Simulation summary

compound & symmetry & case & method & remark & result & expt. \\
\hline
Sn$_2$GeSiO$_8$ & Cmmm, #65 & - & PBEsol+D3(BJ) & - & computed energy band gap 1.17 eV & - \\
hexagonal rhenium diboride & P6$_3$/mmc, #194 & uniaxial [1$\bar{1}$00] strain of +2%, laterally clamped & DFT (LDA) & - & computed energy band gap 0.00 eV & - \\
ordered Hf$_{0.25}$Ti$_{0.75}$O$_2$ & C222, #21 & - & SCAN & - & effective mass of electrons 0.72 m₀ & - \\
ZrPtSi & F$\bar{4}$3m, #216 & - & GW (G0W0@PBEsol) & - & computed smallest direct gap 2.443 eV & - \\
ordered Ge$_{0.25}$Si$_{0.75}$ & P$\bar{4}$m2, #115 & - & GFN1-xTB (tight binding) & - & atomic volume 22.6 Å³ per atom & - \\
CdZn5S6 & P3m1 & - & DFT-r2SCAN & - & bulk modulus 74 GPa & - \\
half-Heusler lanthanum platinum bismuthide & - & - & DFT (LDA) & - & computed energy band gap 0.00 eV & - \\
In$_5$C$_3$N & P6$_3$mc, #186 & - & PET-OMat-S (machine-learned potential) & without LO-TO splitting & highest Γ-point phonon frequency 539 cm^-1 & - \\
BiScO3 & R3m & - & DFT-PBEsol & - & atomic volume 14.2 Å³ per atom & BiScO3 (C2): volume = 13.73 Å³/atom (diffraction) \\
Be$_2$NiZnAl$_2$ & Pm, #6 & P = 12 GPa & DFT-PBE & - & atomic volume 11.9 Å³ per atom & - \\
Na4NiO3 & Cc & - & PBE+U & - & atomic volume 14.9 Å³ per atom & - \\
MnFe$_6$Pt & P4/mmm, #123 & - & DFT-PBEsol & - & formation energy from the elements 0.03 eV atom⁻¹ & - \\
ZnC$_2$S$_4$ & P2$_1$/c, #14 & uniaxial [001] strain of -0.5% & r2SCAN+D3(BJ) & doubtful: the gap is so narrow that the bands may be crossed or inverted & computed energy band gap 0.10 eV & - \\
Ba$_2$Al$_4$AsP$_3$ & P2$_1$, #4 & uniaxial [100] strain of -0.5% & DFT-PBE & - & a 7.386 Å; unit-cell parameter b 9.876 Å; unit cell dimension c 7.606 Å; mass per unit volume 3.643 g cm⁻³; average distance from each atom to its closest neighbor 2.593 Å; smallest first-neighbour distance of arsenic 2.520 Å & - \\
ReSSe & - & two-dimensional structure & DFT (LDA) & - & lowest optical phonon frequency at Γ (imaginary shown as negative) 146.3 cm^-1 & - \\
Sc$_3$BSn & Pm$\bar{3}$m, #221 & - & PET-OMAD-S (machine-learned potential) & - & longitudinal wave speed c$_L$ in a polycrystal 6.238 km s⁻¹; speed of sound (shear waves, polycrystal) 3.898 km s⁻¹; Debye temperature derived from elastic moduli 475.1 K & - \\
Pt2Si & I4/mmm & +1% biaxial strain in the (001) plane & DFT-PBEsol & - & lowest optical phonon frequency at Γ (imaginary shown as negative) 143.3 cm^-1 & - \\
Co$_3$Pd$_2$Ni$_2$ & R3m, #160 & ε$_{biax}$ = +0.8% in the (0001) plane & DFT-PBE & - & ε$_{zz}$ (z normal to the (0001) plane) -0.535 % & - \\
Pt4TiSi3 & Pm & -2.4% biaxial strain in the (010) plane, other dimensions held & DFT-PBEsol & doubtful & E(ε) − E(0) 20.70 meV/atom & - \\
HfZn$_2$Ga & P4/mmm, #123 & - & PET-OMat-S (machine-learned potential) & - & VRH shear modulus G 55.38 GPa; isotropic Young's modulus in the Voigt–Reuss–Hill (VRH) scheme 140.8 GPa; C$_{11}$ 161.7 GPa; C$_{12}$ 85.47 GPa; C$_{13}$ 68.84 GPa; C$_{33}$ 154.0 GPa & - \\
InAlSb2 & P-4m2 & at 8 GPa & r2SCAN+D3(BJ) & - & lowest optical phonon frequency at Γ (imaginary shown as negative) 30.96 cm^-1 & - \\
Sb8Se6Te5S & - & sheet & HSE06@PBE & doubtful & ionization potential 4.69 eV & - \\
Li$_3$Ni$_2$Ge$_3$ & Pn$\bar{3}$m, #224 & - & DFT-PBE & - & a 5.907 Å & - \\
TiBiCo2O6 & R3 & - & DFT-r2SCAN & - & max. atomic spin moment m$_s$ 2.503 μB & - \\